First-principles data

DFT-PBEsol run on B20 nickel monosilicide (P213) finished: bulk elastic modulus = 200 GPa [experimental value: bulk modulus = 161 GPa (powder, diamond anvil cell XRD at room temperature)]
DFT-r2SCAN run on La2MgSr (Fm-3m) finished: computed VBM–CBM gap = 0.00 eV
DFT-HSE06 run on AgInSSe (Pm) finished: average volume per atom = 26.9 Å³ per atom
PET-OMAD-S (machine-learned potential) run on In2NbO8Ta (P2), +1.5% biaxial (010) strain at constant perpendicular cell length finished: strain energy Es = 6.696 meV per atom, average in-plane stress (σxx + σyy)/2 (tensile > 0) = 5.745 GPa
DFT-HSE06 run on cubic magnesium germanide finished: heat of formation = -0.32 eV atom⁻¹ [experimental value: formation enthalpy = -115 kJ/mol]
HSE03 run on AgNPdSr2 (P4/mmm) finished: computed VBM–CBM gap = 0.00 eV
DFT-PBEsol run on Ge4Se7Te (P3m1) finished: θD from the mean sound velocity = 167.3 K
r²SCAN+rVV10 run on InPSeSn (P3m1) finished: heat of formation = -0.30 eV atom⁻¹
DFT (LDA) run on CuInTi (P63mc), at the lattice parameters of HfCuIn finished: DOS near EF (about ±0.2 eV) = 0.452 states/eV per atom
DFT-HSE06 run on CuRu2 (I4/mmm), at the lattice parameters of Ru2Pt finished: computed VBM–CBM gap = 0.00 eV
DFT-PBEsol run on nickel monoaluminide (P63/mmc) finished: computed VBM–CBM gap = 0.00 eV [experimental value: NiAl (CsCl structure, Pm-3m): band gap = 0 eV (metallic, no gap)]
DFT-r2SCAN run on RhSY (F-43m) finished: average volume per atom = 19.4 Å³ per atom
PET-MAD-S 1.6 (machine-learned potential) run on Nb4Ta (I4/m) finished: heat of formation = 0.00 eV atom⁻¹
DFT-r2SCAN run on Ru2Si2SrY (P4mm) finished: heat of formation = -0.73 eV atom⁻¹
DFT-HSE06 run on Au3CsS2 (P-3m1) finished: average volume per atom = 32.8 Å³ per atom [experimental value: volume = 28.11 Å³/atom (diffraction)]
DFT-PBEsol run on Ge3SeSnTe3 (P4/mmm) finished: heat of formation = -0.12 eV atom⁻¹